{"compound": "Zn₃Tl₂Se₄", "space_group": "#72", "method": "DFT-r2SCAN", "D_calc [g cm⁻³]": 6.62, "E_coh per atom [eV per atom]": 2.75}
{"compound": "RbKP2O6", "space_group": "C2", "method": "mBJ", "calculated TB-mBJ direct–fundamental bandgap difference ΔEg [eV]": 0.08}
{"compound": "In₂SrP₂", "space_group": "#194", "method": "DFT-HSE06", "mean atomic volume [Å³ per atom]": 26.3, "experiment": "volume = 25.86 Å³/atom (90 K, diffraction)"}
{"compound": "silver(II) oxide (AgO)", "space_group": "#123", "method": "DFT-PBE", "calculated bandgap [eV]": 0.00, "experiment": "AgO (P21/c): band gap = 1.1 eV (upper end of a quoted experimental range)"}
{"compound": "TlCo4S4", "space_group": "I4/m", "method": "DFT-r2SCAN", "D_calc [g cm⁻³]": 5.57, "signed distance to the hull of all other phases (positive above) [meV atom⁻¹]": 105, "E_coh per atom [eV per atom]": 4.01, "total density of states (TDOS) at EF [per eV per atom]": 0.18}
{"compound": "Al₂Pt₃Zr₃", "space_group": "#193", "method": "DFT-r2SCAN", "net magnetization [μB per atom]": 0.00}
{"compound": "CaFeF5", "space_group": "C2/c", "method": "DFT-PBE", "D_calc [g cm⁻³]": 3.01, "signed distance to the hull of all other phases (positive above) [meV atom⁻¹]": 6, "E_coh per atom [eV per atom]": 4.73, "experiment": "CaFeF5 (P21/c): density = 3.22 g/cm³"}
{"compound": "Ni₃Cl₈", "space_group": "#164", "method": "DFT-r2SCAN", "calculated lowest direct bandgap [eV]": 0.66}
{"compound": "AlGa₄As₅", "space_group": "#160", "method": "DFT-r2SCAN", "D_calc [g cm⁻³]": 4.96, "signed distance to the hull of all other phases (positive above) [meV atom⁻¹]": 1, "E_coh per atom [eV per atom]": 3.42}
{"compound": "Mn2SeS", "space_group": "P-6m2", "method": "r2SCAN+rVV10", "calculated lowest direct bandgap [eV]": 1.58}
{"compound": "manganese ferrite (MnFe₂O₄)", "space_group": "#46", "method": "r2SCAN+U", "D_calc [g cm⁻³]": 4.93, "experiment": "MnFe2O4 (Fd-3m): density = 4.99 g/cm³ (polycrystal, X-ray density)"}
{"compound": "ThPO₃F₃", "space_group": "#9", "method": "DFT-r2SCAN", "mean atomic volume [Å³ per atom]": 17.9}
{"compound": "CoSbS₃", "space_group": "#62", "method": "DFT-HSE06", "calculated bandgap [eV]": 0.95}
{"compound": "polonium dioxide (PoO₂)", "space_group": "#225", "method": "DFT-r2SCAN", "mean atomic volume [Å³ per atom]": 13.5, "experiment": "volume = 15.33 Å³/atom (diffraction)"}
{"compound": "elpasolite LuNaCs₂Br₆", "method": "a fit to the RPA's screening (on r2SCAN's bands)", "reciprocal screening length [Å⁻¹]": 1.17}
{"compound": "Na4CuO4", "space_group": "I4/m", "method": "r2SCAN+rVV10", "remark": "the magnetic order is undecided", "largest local moment [μ_B]": 0.23, "magnetic polarization J [T]": 0.10, "energetic preference for ferromagnetism over the lowest-lying alternative ordering [meV per magnetic atom]": 0.8}
{"compound": "LiRbBr₂", "space_group": "#122", "method": "DFT-r2SCAN", "E_form [eV per atom]": -1.83}
{"compound": "Al₂CoCr₂Si₄", "space_group": "#139", "method": "DFT-r2SCAN", "calculated bandgap [eV]": 0.00}
{"compound": "Sr3VN3", "space_group": "Cmcm", "method": "r2SCAN+rVV10", "E_form [eV per atom]": -1.15}
{"compound": "CrBaKF₆", "space_group": "#186", "method": "r2SCAN+U", "mean atomic volume [Å³ per atom]": 14.5}
{"compound": "SnCoRh₂", "space_group": "#139", "method": "DFT-r2SCAN", "net magnetization [μB per atom]": 0.69, "experiment": "saturation moment per atom = 0.61 μB"}
{"compound": "Fe₄La₂Sr₂O₁₁", "space_group": "#123", "method": "DFT-r2SCAN", "net magnetization [μB per atom]": 0.00}
{"compound": "BaGa2SnSe6", "space_group": "P1", "method": "r2SCAN+rVV10", "D_calc [g cm⁻³]": 5.21, "signed distance to the hull of all other phases (positive above) [meV atom⁻¹]": 34, "E_coh per atom [eV per atom]": 3.79, "experiment": "BaGa2SnSe6 (trigonal, R3): density = 5.253 g/cm³ (153 K, calculated from X-ray cell)"}
{"compound": "YRhPtSi", "space_group": "Cmcm", "method": "DFT-r2SCAN", "minimum directional plasma frequency [eV]": 3.35, "maximum plasma frequency over all directions [eV]": 3.96, "√⟨v_F²⟩ [10⁵ m/s]": 5.65, "resistivity scaling figure of merit ρ0 × λ [10⁻¹⁶ Ω m²]": 20.3, "ρλ along the best axis [10⁻¹⁶ Ω m²]": 17.6, "resistivity times electron mean free path along the axis where the product is largest [10⁻¹⁶ Ω m²]": 27.8}